Simulation summary

Sn5Te4S (space group R3m) | r2SCAN+rVV10 | density 6.27 g/cm³ | energy above competing phases 29 meV/atom | cohesive energy 3.34 eV/atom
BaCu2SiS4 (space group I-42m) | r2SCAN+rVV10 | energy of formation -1.1 eV/atom
rhombohedral C60 polymer (C) (space group R-3m) | GW (G₀W₀@r2SCAN) | calculated band gap 1.7 eV; vs observed: C (phase not stated): band gap 5.5 eV (indirect)
Sc5SiS4 (space group I4/m) | r²SCAN | resistivity at 300 K of a square wire 8 nm wide in r2SCAN, with any correction for spin-orbit coupling 29.9 μΩ cm | Drude lifetime of the electrons at 300 K in r2SCAN, with any correction for spin-orbit coupling 9.6 fs | phonon-limited resistivity at 77 K by Ziman's formula in r2SCAN, with any correction for spin-orbit coupling 2.40 μΩ cm | plasma energy in r2SCAN, with any correction for spin-orbit coupling 4.79 eV | rise of the phonon-limited resistivity with temperature at 300 K in r2SCAN, with any correction for spin-orbit coupling 0.386 % per K | ratio of the highest to the lowest resistivity by direction in r2SCAN, with any correction for spin-orbit coupling 1.21
wurtzite MgTe (space group P63mc) | phonons at Γ and the response to a field (r2SCAN+rVV10) | static permittivity, as AMSET was given it 7.2 | polar phonon's effective energy 36 meV
Cu3TaTe3S (space group R3m) | r2SCAN+rVV10 | energy of formation -0.4 eV/atom
two-layer pseudowollastonite (CaSiO3), (10-1) slab | r²SCAN | ionization energy 7.1 eV
Sc2PbTe (space group R-3m) | r2SCAN+rVV10 | density 6.81 g/cm³ | energy above competing phases 22 meV/atom | cohesive energy 4.46 eV/atom | states at Fermi level 0.19 per eV per atom
zincblende InP | r²SCAN | volume 26 Å³/atom; vs observed: volume 25.03 Å³/atom (diffraction)
DyMn2Si2 (space group I4/mmm) | r²SCAN | bulk modulus 131 GPa
MgGe2O5 (space group Pbam) | r²SCAN | calculated Kane energy of the transition across the least direct gap 0.00 eV
Y3SnN2 (space group P63/mmc) | r²SCAN | logarithmic mean energy of the phonons that couple in r2SCAN 14.8 meV | product of λ and the phonons' mean square energy in r2SCAN 168 meV²
Ga2As2Te5 (space group P-3m1) | r2SCAN, from the optical spectrum | plasma energy of the free electrons 3.97 eV
Ti3Cu4Al2 (space group P-3m1) | r²SCAN | shear modulus 65 GPa | Young's modulus 168 GPa
Ag2GeS3 (space group Cc) | r²SCAN | density 4.79 g/cm³ | energy above competing phases 7 meV/atom | cohesive energy 3.37 eV/atom; vs observed: Ag2GeS3 (orthorhombic, Cmc21): density 4.828 g/cm³ (calculated from lattice parameters, X-ray)
Si2BP (space group I-42d) | AMSET without the carriers' screening of phonons (r2SCAN's bands fitted to HSE06's, with spin-orbit coupling) | mobility of electrons at 600 K by AMSET 298 cm²/(V s) | peak power factor with electrons at 600 K by AMSET 45.0 μW/(cm K²) | Seebeck coefficient with 10¹⁹ electrons per cm³ at 600 K by AMSET -356 μV/K | peak figure of merit with electrons at 600 K for an assumed lattice 1.38 | mobility of electrons at 600 K by AMSET along the second-best axis 400 cm²/(V s) | rate at which polar phonons scatter electrons in the pure crystal at 600 K 11.6 per ps